Computed values

* YHO in P4$_2$/mmc, tetragonal: r2SCAN meta-GGA volume 12 Å³ per atom
* In2Al2Sb2O7 in P-3m1: r2SCAN meta-GGA mean electron mass 0.56 electron masses
* Ba$_4$Zn$_5$As$_2$O$_6$ in I4/mmm, tetragonal: r2SCAN meta-GGA net moment 0.0 μB per atom
* Y$_2$AlSi$_2$ in Immm, orthorhombic: phonons alone in PBEsol, at 300 K mean free path of electrons at 300 K 7.5 nm
* AgInS$_2$ in R-3m, rhombohedral: r2SCAN meta-GGA computed band gap 0.4 eV [expt.: AgInS2 (chalcopyrite, I-42d): band gap 1.91 eV (300 K, direct, unpolarised light, photoconductivity)]
* CaSmAlO4 in I4mm: HSE06 hybrid DFT (remark: 4f levels left out) computed least direct gap 5.39 eV
* NbO$_2$I in C2/c, monoclinic, spin-unpolarized: r²SCAN+rVV10 density 5.42 g/cm³, cohesive energy 5.71 eV/atom
* LiAlCl4 in I-4: r²SCAN+rVV10 volume 25 Å³ per atom [expt.: LiAlCl4 (P21/c): volume 24.63 Å³/atom (diffraction)]
* K$_2$TeSe$_2$ in Immm, orthorhombic: r2SCAN meta-GGA electronic permittivity 7.26, lowest optical vibration at Γ -25 cm⁻¹, highest vibration at Γ, with the longitudinal shift 187 cm⁻¹
* LaAgTiO$_4$ in P4/nmm, tetragonal: r2SCAN meta-GGA density-of-states mass of the electrons 0.80 mₑ, electron mass in the lightest direction 0.65 mₑ, electron mass in the heaviest direction 1.67 mₑ, electrons' distance to the next band at their edge 0.76 eV, density-of-states mass of the holes 5.40 mₑ, hole mass in the lightest direction 1.01 mₑ
* ZrSe$_2$S in P2$_1$/m, monoclinic: a calculation of effective masses (r²SCAN on HSE06+D3's structure, without spin-orbit coupling) distance from the holes' edge to the other spin's 0.00 eV
* PtCu$_7$ in Fm-3m, cubic: r²SCAN+rVV10 share of sunlight that a flat surface absorbs 27 %
* MoMnPt$_2$ in P4/mmm, tetragonal: r2SCAN meta-GGA net moment 0.0 μB per atom
* KPt$_3$(CN)$_7$ in C222$_1$, orthorhombic: HSE06, on the structure from r²SCAN electronic permittivity in HSE06 3.22
* calcite CaCO$_3$, temperature: 300: Boltzmann equation in PET-MAD, on a structure that the potential relaxed and DFT didn't share of the lattice thermal conductivity that is tunnelling between modes at 300 K by the Boltzmann equation in a learned potential 15 %, share of the heat-carrying phonons' scattering that is by four-phonon collisions at 300 K by the Boltzmann equation in a learned potential 28 %, free path beyond which half of the heat is carried at 300 K by the Boltzmann equation in a learned potential 6.3 nm
* Mg$_2$Cu in Pnma, orthorhombic, wavelength: 633, thickness: 10: r2SCAN meta-GGA chroma C* 1, share of sunlight that a flat surface absorbs 17 %, transmittance of daylight through a film 10 nm thick 24 %, width of the hyperbolic range of photon energy 0.00 eV, contrast of the reflectance between polarisations at 633 nm 5 points